[optB88-vdW] Mg2YAg3 (P4/mmm): density of states within about 0.2 eV of the Fermi energy = 0.538 states/eV per atom
[DD-r2SCANH] In2CS (I-42d): computed band gap Eg = 1.59 eV
[r2SCAN-L] ZrTiNb2Si2 (P4mm): atomic volume = 17.4 Å³ per atom
[DFT-PBEsol] Zr2TaAuN (P4/mmm): volumetric mass density = 11.63 g/cm3, mean NN distance = 2.322 angstrom, unit-cell edge length a = 4.467 angstrom, cell parameter along the c axis = 4.109 angstrom, mean bond length between the Ta site and its 2 nearest neighbours = 2.055 angstrom
[r2SCAN+D3(BJ)-ATM] Y2Sc4In2PN (I4/mmm): atomic volume = 21.8 Å³ per atom
[PET-OMat-S (machine-learned potential)] ScPt6In (P4/mmm): atomic volume = 16.3 Å³ per atom
[DFT-HSE06] Sr2IrCuC (P4/mmm): computed band gap Eg = 0.00 eV
[DFT-PBEsol] BiInSe3 (P21/m): formation enthalpy = -0.42 eV atom⁻¹
[DFT-HSE06] Li2AgSn (Fm-3m), on the lattice of Rh2AgSn: density of states within about 0.2 eV of the Fermi energy = 0.229 states/eV per atom, mean Fermi velocity ⟨vF⟩ = 12.61 10⁵ m/s
[DFT (LDA)] MgCdSnSe3 (Cm) (remark: doubtful: the gap is so narrow that the bands may be crossed or inverted): computed band gap Eg = 0.06 eV
[optPBE-vdW] Al2TeSe (P-6m2): hole effective mass mh* harmonically averaged over directions = 0.391 m₀, G_VRH = 14.26 GPa, aggregate Young's modulus Y (VRH) = 35.58 GPa, c11 = 75.52 GPa, c12 = 19.97 GPa
[GAM] YCuAg3Zn2 (Fmm2): atomic volume = 18.8 Å³ per atom
[DFT-HSE06] Ga3AlN4 (P3m1), -1.2% biaxial strain in the (0001) plane: computed band gap Eg = 3.70 eV [observed: Ga3AlN4 (alloy, P63mc): band gap 3.95 eV (film, 106 nm, 300 K, spectroscopic ellipsometry)]
[DFT-r2SCAN] AlGa (R-3m): atomic volume = 16.6 Å³ per atom
[DFT-r2SCAN] Zn2Hg2Se3Te (P3m1) (remark: doubtful: the gap is so narrow that the bands may be crossed or inverted): computed band gap Eg = 0.12 eV
[DFT-r2SCAN] HfZr2VN4 (P3m1): room-temperature resistivity = 100.7 μΩ-cm
[DFT-PBEsol] ScTaO4 (C2/c), -3.6% biaxial strain in the (001) plane: energy difference ΔE with respect to the unstrained lattice = 24.62 meV/atom, average in-plane normal stress (+ tensile, − compressive) = -10.60 GPa
[DFT-HSE06] L12 Pt3Cu: computed band gap Eg = 0.00 eV
[rigid-ion Morse (force field)] SrZnO2 (R-3m), -2.4% biaxial strain in the (0001) plane (remark: doubtful: it relaxed to a cell whose proportions differ from the given one's by over 8%): atomic volume = 18.9 Å³ per atom [observed: unstrained SrZnO2 (Pnma): volume 13.90 Å³/atom (diffraction)]
[DFT-r2SCAN] Ga3VO7 (R3m): εs = 9.9
[BLYP] Si3CGe2 (I-4m2), -3.6% uniaxial strain along [110]: density of states within about 0.2 eV of the Fermi energy = 0.059 states/eV per atom, energy difference ΔE with respect to the unstrained lattice = 9.800 meV/atom, uniaxial stress σ (positive in tension) = -4.611 GPa
[DFT (LDA)] In3GaP2Sb2 (C2/m): density of states within about 0.2 eV of the Fermi energy = 0.450 states/eV per atom
[PBEsol+D3(BJ)] KGeO6I (P312): G_VRH = 33.90 GPa, aggregate Young's modulus Y (VRH) = 86.53 GPa, c11 = 196.1 GPa, c12 = 87.27 GPa, c13 = 23.75 GPa
[rVV10] Bi2Se2Te (Cm): highest zone-center phonon frequency of the computed cell = 155.1 cm^-1